DFT results

r2SCAN+rVV10 run on CO2 (R-3c, rhombohedral), at 1 GPa finished: me* = 0.70 m_e
r2SCAN run on PdF3 (R-3c, rhombohedral), +3.6% biaxial strain in the (10-10) plane finished: mean atomic volume = 13.5 Å^3/atom [expt.: unstrained PdF3 (R-3c): volume = 12.78 Å³/atom (diffraction)]
PET-OMat-S (machine-learned potential) run on Cr8Ta (I4/mmm, tetragonal) finished: mean atomic volume = 12.3 Å^3/atom
PBEsol run on ReCoGe (P-62m) finished: mean atomic volume = 12.7 Å^3/atom
r2SCAN run on AlIn5P3Sb3 (Amm2, orthorhombic), +2.4% uniaxial strain along [010] finished: DOS within ~0.4 eV of EF = 0.347 states/eV per atom, E(ε) − E(0) = 4.676 meV per atom, applied uniaxial stress (σ > 0 for tension) = 2.516 GPa
r2SCAN run on PtNi3Pd8 (P1, triclinic), +0.8% uniaxial strain along [100] finished: DOS within ~0.4 eV of EF = 0.954 states/eV per atom, degree of spin polarisation around EF = -43.61 %, maximum local spin moment = 1.207 μB, E(ε) − E(0) = 0.373 meV per atom, applied uniaxial stress (σ > 0 for tension) = 1.030 GPa
HSE06 run on Zn2Cu2Sr3As4 (P-3m1, trigonal), -1.2% biaxial strain in the (0001) plane finished: theoretical direct band gap = 0.693 eV
r2SCAN run on Co7Ti (P-6m2, hexagonal), +1.5% biaxial strain in the (0001) plane, other dimensions held (remark: doubtful) finished: theoretical band gap = 0.00 eV
r2SCAN+D3(BJ) run on CdBiO2F (P21/m) finished: me* = 0.85 m_e
HSEsol run on In3Ni5 (Cmmm, orthorhombic) (remark: doubtful: the k-mesh, or the interpolation on it, may be too coarse) finished: DOS within ~0.2 eV of EF = 0.415 states/eV per atom
PBEsol run on Al6Cu3Co (P3m1, trigonal), -1.5% uniaxial strain along [1-100], other dimensions held finished: DOS within ~0.2 eV of EF = 0.191 states/eV per atom, E(ε) − E(0) = 2.473 meV per atom, applied uniaxial stress (σ > 0 for tension) = -3.601 GPa
SevenNet-0 (machine-learned potential) run on Cd2BaCs2Te4 (C2/m, monoclinic) finished: mean atomic volume = 44.1 Å^3/atom
HSE06 run on TaYMgSrO6 (F-43m, cubic) finished: theoretical band gap = 4.70 eV
PBEsol run on wolframite-type TaScO4 (P2/c, monoclinic), +2.4% uniaxial strain along [010] (remark: doubtful) finished: harmonic mean of the directional hole effective masses = 1.787 m_e
PBEsol run on Y4GeBiSe2 (Imma, orthorhombic), at 1 GPa finished: mean atomic volume = 25.1 Å^3/atom
r2SCAN run on BiLuO4 (I41/a, tetragonal) finished: mean atomic volume = 12.7 Å^3/atom